{"compound": "(110)-oriented zinc-blende tantalum carbide surface", "system": "6.8 Å film", "method": "r2SCAN", "mean distance to the nearest neighbour [Å]": 2.027, "distance between the film's outermost nuclei [Å]": 5.157, "shortest distance between two atoms [Å]": 2.006}
{"compound": "ordered Sc0.5In0.5N", "space_group": "R-3m", "method": "PBE", "electron effective mass [electron masses]": 0.73}
{"compound": "Ti2TaVO8", "space_group": "P1", "method": "SevenNet-l3i5 (machine-learned potential)", "bulk modulus [GPa]": 185}
{"compound": "TaAg3", "space_group": "Pm-3m", "method": "WC", "density of states within about 0.2 eV of the Fermi level [states/eV per atom]": 1.868}
{"compound": "SnGeSi3", "space_group": "R3m", "system": "Sb substituting for Si (site 2 of 6), 1 in 18", "method": "PBE", "density of states within about 0.4 eV of the Fermi level [states/eV per atom]": 0.139}
{"compound": "CuInSe2", "space_group": "R3m", "system": "(11-20) surface, 4.1 Å film", "method": "PBE", "calculated smallest direct gap [eV]": 1.208, "expt.": "bulk CuInSe2 (chalcopyrite, I-42d): band gap = 1.02 eV (300 K)"}
{"compound": "MgGeO3", "space_group": "C2/m", "method": "PBEsol", "remark": "without LO-TO splitting", "highest zone-center phonon [cm⁻¹]": 815, "expt.": "MgGeO3 (R-3): highest zone-centre phonon = 719 cm⁻¹ (powder, 293 K, Raman spectroscopy)"}
{"compound": "SnO", "space_group": "Pmn21", "system": "N substituting for O, 1 in 16", "method": "PBE+D3(BJ)", "remark": "doubtful", "net spin moment of the cell [μB]": 0.380, "largest spin moment on one atom [μB]": 0.076}